Calculated properties

Task: estimate the PBE+D3(BJ) result for In₂PI (#156).
Answer: a-axis length 4.091 Å, c lattice constant 23.74 Å, ρ 5.610 g cm⁻³, mean nearest-neighbor separation 2.861 Å, shortest In–neighbor distance in the first coordination shell 2.473 Å and longest In bond length in the first coordination shell 3.169 Å

Task: estimate the DFT (r2SCAN) result for SrSnPb₂ (#123) (pressure: 1.5 GPa).
Answer: a-axis length 4.906 Å, c lattice constant 4.894 Å, ρ 8.751 g cm⁻³, mean nearest-neighbor separation 3.465 Å, shortest Pb–neighbor distance in the first coordination shell 3.465 Å and longest Pb bond length in the first coordination shell 3.469 Å

Q: What does DFT (PBE) give for TiMn₂Ir₅C₂ (#127)?
A: The a-axis length is 9.459 Å and the c lattice constant is 2.959 Å.

Task: estimate the DFT (PBE) result for CrReO₆ (#123) (pressure: 5 GPa).
Answer: a-axis length 3.681 Å, c lattice constant 7.343 Å, ρ 5.578 g cm⁻³, mean nearest-neighbor separation 1.836 Å and volume change -2.245 %

Task: estimate the DFT (r2SCAN) result for CeIr₅ (#191) (pressure: 5 GPa).
Answer: a-axis length 5.224 Å, c lattice constant 4.317 Å, ρ 17.92 g cm⁻³, mean nearest-neighbor separation 2.686 Å, shortest Ir–neighbor distance in the first coordination shell 2.612 Å and longest Ir bond length in the first coordination shell 2.633 Å
When CeIr5 (P6/mmm) at ambient pressure is measured, a = 5.282, c = 4.328 Å (diffraction).

Task: estimate the DFT (PBEsol) result for tetragonal Ruddlesden-Popper Sr₃Hf₂O₇ (-2% [110] uniaxial strain).
Answer: a-axis length 4.063 Å, c lattice constant 20.85 Å, ρ 7.065 g cm⁻³, mean nearest-neighbor separation 2.168 Å, shortest Hf–neighbor distance in the first coordination shell 2.032 Å and longest Hf bond length in the first coordination shell 2.075 Å

Task: estimate the DFT (PBEsol) result for L21 Ni₂MnGa (-1.5% [111] uniaxial strain).
Answer: a-axis length 5.699 Å, ρ 8.690 g cm⁻³, mean nearest-neighbor separation 2.436 Å, shortest Ni–neighbor distance in the first coordination shell 2.435 Å, longest Ni bond length in the first coordination shell 2.478 Å and average Poisson strain 0.335 %
Measurements on unstrained Ni2MnGa (Fm-3m) find a density of 8.13 g/cm³ (single crystal). Measurements on unstrained Ni2MnGa (cubic L2_1 Heusler austenite, Fm-3m) find a = 5.825 Å (powder, neutron diffraction).

Q: What does DFT (LDA) give for a sheet of BiSbTe3?
A: The a-axis length is 4.254 Å, the unit cell dimension b is 7.389 Å, the mean nearest-neighbor separation is 3.002 Å, the thickness d from the bottommost to the topmost atom is 7.422 Å, the shortest Te–neighbor distance in the first coordination shell is 2.942 Å and the longest Te bond length in the first coordination shell is 3.182 Å.

Task: estimate the PBE+D3(BJ) result for ordered Sb₂Se₀.₅Te₂.₅ (#8) (pressure: 2 GPa).
Answer: a-axis length 14.83 Å, unit cell dimension b 4.159 Å, c lattice constant 9.277 Å, ρ 7.006 g cm⁻³, mean nearest-neighbor separation 2.851 Å and shortest Sb–neighbor distance in the first coordination shell 2.685 Å

Task: estimate the DFT (LDA) result for CaCuO2 (P4/mmm).
Answer: a-axis length 3.786 Å, c lattice constant 3.097 Å, ρ 5.074 g cm⁻³, mean nearest-neighbor separation 2.031 Å, shortest Ca–neighbor distance in the first coordination shell 2.446 Å and longest Ca bond length in the first coordination shell 2.446 Å
Experimentally, it has a = 3.85, c = 3.16 Å (tetragonal).

Task: estimate the DFT (PBEsol) result for La₂NiO₄ (#69) (under biaxial strain of -2.4% in the (110) plane).
Answer: a-axis length 5.565 Å, unit cell dimension b 5.282 Å, c lattice constant 12.12 Å, ρ 7.470 g cm⁻³, mean nearest-neighbor separation 2.083 Å and shortest Ni–neighbor distance in the first coordination shell 1.918 Å
In experiments on unstrained La2NiO4 (Fmmm), the density is 7.02 g/cm³ (powder, 298 K, from literature cell parameters, X-ray density).

Task: estimate the PBE+D3(BJ) result for TaAsCl (R3m) (at 1 GPa).
Answer: a-axis length 3.071 Å, c lattice constant 41.66 Å, ρ 8.530 g cm⁻³ and mean nearest-neighbor separation 2.613 Å

Task: estimate the r2SCAN+D3(BJ) result for NbMoS3Se (P3m1) (at 0.5 GPa).
Answer: a-axis length 3.274 Å, c lattice constant 12.34 Å, ρ 5.278 g cm⁻³, mean nearest-neighbor separation 2.455 Å, shortest Se–neighbor distance in the first coordination shell 2.573 Å and longest Se bond length in the first coordination shell 2.573 Å

Q: What does DFT (r2SCAN) give for V₁₂AlSn₃ (#47) (pressure: 20 GPa)?
A: The a-axis length is 4.766 Å, the unit cell dimension b is 4.773 Å, the c lattice constant is 9.428 Å, the ρ is 7.700 g cm⁻³, the mean nearest-neighbor separation is 2.401 Å and the shortest V–neighbor distance in the first coordination shell is 2.204 Å.

Task: estimate the DFT (PBEsol) result for tausonite (SrTiO₃) (+1.6% [111] uniaxial strain).
Answer: a-axis length 3.904 Å, ρ 5.122 g cm⁻³, mean nearest-neighbor separation 2.110 Å, shortest O–neighbor distance in the first coordination shell 1.952 Å, longest O bond length in the first coordination shell 1.952 Å and average Poisson strain -0.383 %
When unstrained SrTiO3 (perovskite, Pm-3m) is measured, a = 3.905 Å (298 K) and the density is 5.12 g/cm³ (from unit-cell volume).

Q: What does r2SCAN+D3(BJ) give for In2Ga6Se5S3 (P3m1)?
A: The a-axis length is 3.748 Å, the c lattice constant is 32.21 Å, the ρ is 4.827 g cm⁻³, the mean nearest-neighbor separation is 2.456 Å, the shortest Ga–neighbor distance in the first coordination shell is 2.379 Å and the longest Ga bond length in the first coordination shell is 2.611 Å.

Task: estimate the DFT (PBE) result for Ge3Si3N8 (R3) (-1.2% biaxial strain in the (0001) plane).
Answer: a-axis length 9.323 Å, c lattice constant 5.831 Å, ρ 4.701 g cm⁻³, mean nearest-neighbor separation 1.764 Å, shortest Si–neighbor distance in the first coordination shell 1.734 Å and longest Si bond length in the first coordination shell 1.781 Å

Task: estimate the DFT (PBEsol) result for HfCd₂ (#194) (under biaxial strain of +2% in the (0001) plane).
Answer: a-axis length 5.706 Å, c lattice constant 8.785 Å, ρ 10.82 g cm⁻³, mean nearest-neighbor separation 2.899 Å, shortest Cd–neighbor distance in the first coordination shell 2.735 Å and longest Cd bond length in the first coordination shell 3.275 Å

Task: estimate the DFT (PBEsol) result for Ni₂NBr (#156) (pressure: 10 GPa).
Answer: a-axis length 3.168 Å, c lattice constant 5.890 Å, ρ 6.854 g cm⁻³, mean nearest-neighbor separation 1.929 Å, shortest N–neighbor distance in the first coordination shell 1.732 Å and longest N bond length in the first coordination shell 1.833 Å

Q: What does DFT (r2SCAN) give for Ta₂W₂Mo₃ (#12) (under biaxial strain of -2.4% in the (001) plane)?
A: The a-axis length is 17.88 Å, the unit cell dimension b is 4.409 Å, the c lattice constant is 2.866 Å, the ρ is 15.04 g cm⁻³, the mean nearest-neighbor separation is 2.703 Å and the shortest Ta–neighbor distance in the first coordination shell is 2.704 Å.

Task: estimate the DFT (r2SCAN) result for CdZn₂SeTe₂ (#8) (under biaxial strain of +2.4% in the (010) plane).
Answer: a-axis length 14.68 Å, unit cell dimension b 4.230 Å, c lattice constant 6.259 Å, ρ 5.439 g cm⁻³, mean nearest-neighbor separation 2.593 Å and shortest Se–neighbor distance in the first coordination shell 2.494 Å

Task: estimate the DFT (PBE) result for Fe (#139).
Answer: a-axis length 2.417 Å, c lattice constant 3.683 Å, ρ 8.618 g cm⁻³ and mean nearest-neighbor separation 2.417 Å
In the lab, Fe (Im-3m) shows a density of 7870 kg/m³ (at STP).

Q: What does DFT (PBE) give for SnGe2STe2 (Cm) (+2% uniaxial strain along [010])?
A: The a-axis length is 7.652 Å, the unit cell dimension b is 4.289 Å, the c lattice constant is 10.19 Å, the ρ is 5.476 g cm⁻³, the mean nearest-neighbor separation is 2.721 Å and the shortest Sn–neighbor distance in the first coordination shell is 2.777 Å.

Task: estimate the DFT (PBE) result for Ba₂MgB₆O₁₂ (#148).
Answer: a-axis length 7.151 Å, c lattice constant 17.07 Å, ρ 3.663 g cm⁻³, mean nearest-neighbor separation 1.531 Å, shortest O–neighbor distance in the first coordination shell 1.330 Å and longest O bond length in the first coordination shell 1.418 Å
As measured, it has a = 7.094, c = 16.721 Å (single crystal, single-crystal X-ray diffraction).